{"formula": "LiAuS2", "sg": "No. 12", "case": "(100) face, 13.4 Å thick", "xc": "AM05", "E_vac − E_VBM [eV]": 5.73}
{"formula": "LaCuSO", "sg": "No. 160", "xc": "LDA+U", "mean atomic volume [Å^3/atom]": 21.5, "observed": "LaCuSO (P4/nmm): volume = 17.00 Å³/atom (diffraction)"}
{"formula": "LaMo2Si2C", "sg": "P4/mmm", "xc": "r²SCAN", "unit cell dimension a [Å]": 4.235, "c-axis lattice parameter [Å]": 5.481}
{"formula": "RbEuS2O8", "sg": "No. 15", "case": "V_O (q = 0) defect (site 2 of 4), 48 atoms/cell", "xc": "GGA-PBEsol", "average nearest-neighbor outward relaxation at the defect site [Å]": 0.125, "displacement d_max of the most displaced host atom [Å]": 0.263}
{"formula": "tellurium disulfide", "sg": "No. 5", "xc": "HSE06+D3(BJ)", "computed VBM–CBM gap [eV]": 1.69}
{"formula": "Y3PbGeSi2", "sg": "No. 2", "xc": "PET-OMAD-S (machine-learned potential)", "incompressibility [GPa]": 74}
{"formula": "Ba2MgAl3Ge4", "sg": "No. 21", "case": "Pb_Al defect (5-fold site), 1 out of 9", "xc": "HISS", "density of states within about 0.4 eV of the Fermi energy [states/eV per atom]": 0.237}
{"formula": "Hf3Te2", "sg": "No. 139", "case": "two-dimensional crystal, 1 monolayer", "xc": "HISS", "density of states within about 0.2 eV of the Fermi energy [states/eV per atom]": 0.272}